When rock-salt SnSe (uniaxial [111] strain of -4.5%) is calculated with PET-OMat-S (machine-learned potential) (remark: without LO-TO splitting), the maximum zone-center phonon frequency (no LO-TO splitting) is 39 1/cm.
We ran HSE03 on SrMgAgSn2 (I-4m2, No. 119) (remark: without LO-TO splitting) and found that its maximum zone-center phonon frequency (no LO-TO splitting) is 232 1/cm.
We ran DFT (PBEsol) on Al4NP2Sb (P-4m2) (+1.6% biaxial strain in the (110) plane) (remark: without LO-TO splitting) and found that its maximum zone-center phonon frequency (no LO-TO splitting) is 471 1/cm.
We ran DFT (PBEsol) on Ni3PdCd8 (Pm-3m, No. 221) (remark: without LO-TO splitting) and found that its maximum zone-center phonon frequency (no LO-TO splitting) is 195 1/cm.
When Cd2SnS2Te (P3m1, No. 156) (in the Pb2SnS2Te lattice) is calculated with PET-MAD-S 1.6 (machine-learned potential) (remark: without LO-TO splitting), the maximum zone-center phonon frequency (no LO-TO splitting) is 242 1/cm.
When IrC (P6_3/mmc, No. 194) (in the IrB lattice) is calculated with MACE-MPA-0 (machine-learned potential) (remark: without LO-TO splitting), the maximum zone-center phonon frequency (no LO-TO splitting) is 86 1/cm.
When Ge2SnS2Se (P3m1, No. 156) is calculated with DFT (PBEsol) (remark: without LO-TO splitting), the maximum zone-center phonon frequency (no LO-TO splitting) is 249 1/cm.
We ran PET-MAD-S 1.6 (machine-learned potential) on Cd3Hg2S4Te (Imm2) (remark: without LO-TO splitting) and found that its maximum zone-center phonon frequency (no LO-TO splitting) is 265 1/cm.
We ran DFT (PBEsol) on Nb5Ta (C2/m, No. 12) (remark: without LO-TO splitting) and found that its maximum zone-center phonon frequency (no LO-TO splitting) is 196 1/cm.
When Mg2Cd4S3Se3 (Cm, No. 8) is calculated with DFT (PBEsol) (remark: without LO-TO splitting), the maximum zone-center phonon frequency (no LO-TO splitting) is 286 1/cm.
When K2Na2SnO4 (C2/m) (on the lattice of K2Na2PbO4) is calculated with hybrid DFT (HSE06) (remark: without LO-TO splitting), the maximum zone-center phonon frequency (no LO-TO splitting) is 516 1/cm.
When LiHfPtTl (F-43m, No. 216) is calculated with hybrid DFT (HSE06) (remark: without LO-TO splitting), the maximum zone-center phonon frequency (no LO-TO splitting) is 352 1/cm.
When CsLuTe2 (R-3m) is calculated with AM05 (remark: without LO-TO splitting), the maximum zone-center phonon frequency (no LO-TO splitting) is 142 1/cm.
When Y2Pt2Ag (Immm, No. 71) is calculated with PET-OMat-S (machine-learned potential) (remark: without LO-TO splitting), the maximum zone-center phonon frequency (no LO-TO splitting) is 187 1/cm.
We ran DFT (r2SCAN) on ZrHfNbN3 (P3m1) (-0.75% biaxial strain in the (0001) plane) (remark: without LO-TO splitting) and found that its maximum zone-center phonon frequency (no LO-TO splitting) is 541 1/cm.
When NaBa2AgBr6 (R3, No. 146) is calculated with DFT (r2SCAN) (remark: without LO-TO splitting), the maximum zone-center phonon frequency (no LO-TO splitting) is 161 1/cm.
When Ag2HgPbTe4 (I-42m, No. 121) is calculated with DFT (PBEsol) (remark: without LO-TO splitting), the maximum zone-center phonon frequency (no LO-TO splitting) is 147 1/cm.
When RbAlTe2 (C2/c, No. 15) is calculated with DFT (r2SCAN) (remark: without LO-TO splitting), the maximum zone-center phonon frequency (no LO-TO splitting) is 358 1/cm.
When TiRu2CN2 (Cm, No. 8) is calculated with DFT (PBEsol) (remark: without LO-TO splitting), the maximum zone-center phonon frequency (no LO-TO splitting) is 632 1/cm.
We ran DFT (r2SCAN) on LaCu2InO4 (P-3m1, No. 164) (+1.5% (0001) biaxial strain) (remark: without LO-TO splitting) and found that its maximum zone-center phonon frequency (no LO-TO splitting) is 707 1/cm.
We ran rVV10 on ZrWSSe3 (P3m1, No. 156) (remark: without LO-TO splitting) and found that its maximum zone-center phonon frequency (no LO-TO splitting) is 344 1/cm.
When TaCu3 (Pm-3m, No. 221) (in the TaCo3 lattice) is calculated with DFT (PBEsol) (remark: without LO-TO splitting), the maximum zone-center phonon frequency (no LO-TO splitting) is 256 1/cm.
When CdHgTe2 (R3m) is calculated with DFT (PBEsol) (remark: without LO-TO splitting), the maximum zone-center phonon frequency (no LO-TO splitting) is 149 1/cm.
When InGaSTe (P-3m1, No. 164) is calculated with rVV10 (remark: without LO-TO splitting), the maximum zone-center phonon frequency (no LO-TO splitting) is 247 1/cm.
We ran hybrid DFT (HSE06) on Mg2Cd5S7 (R3m, No. 160) (remark: without LO-TO splitting) and found that its maximum zone-center phonon frequency (no LO-TO splitting) is 391 1/cm.
In the lab, Ge (P63/mmc) shows a highest zone-centre phonon of 299 cm⁻¹ (4-layer polytype, powder, Raman). When lonsdaleite Ge is calculated with DFT-LDA (remark: without LO-TO splitting), the maximum zone-center phonon frequency (no LO-TO splitting) is 299 1/cm.
We ran DFT (PBEsol) on BaAs (P-6m2, No. 187) (remark: without LO-TO splitting) and found that its maximum zone-center phonon frequency (no LO-TO splitting) is 189 1/cm.
We ran DFT (r2SCAN) on YInS2 (R-3m, No. 166) (in the ScInS2 lattice) (remark: without LO-TO splitting) and found that its maximum zone-center phonon frequency (no LO-TO splitting) is 292 1/cm.
In experiments on BeO (bromellite, P63mc), the highest zone-centre phonon is 1097 cm⁻¹ (Raman). When β-BeO is calculated with DFT-LDA (remark: without LO-TO splitting), the maximum zone-center phonon frequency (no LO-TO splitting) is 992 1/cm.
When CuAlCl4 (I-4) is calculated with DFT (r2SCAN) (remark: without LO-TO splitting), the maximum zone-center phonon frequency (no LO-TO splitting) is 475 1/cm.
We ran hybrid DFT (HSE06) on antifluorite Li2Te (Fm-3m, No. 225) (-1.5% equibiaxial strain in (001), other strain components zero) (remark: without LO-TO splitting) and found that its maximum zone-center phonon frequency (no LO-TO splitting) is 317 1/cm.
When GaAlN2 (Cm, No. 8) (uniaxial [100] strain of +2.25%) is calculated with DFT (r2SCAN) (remark: without LO-TO splitting), the maximum zone-center phonon frequency (no LO-TO splitting) is 711 1/cm.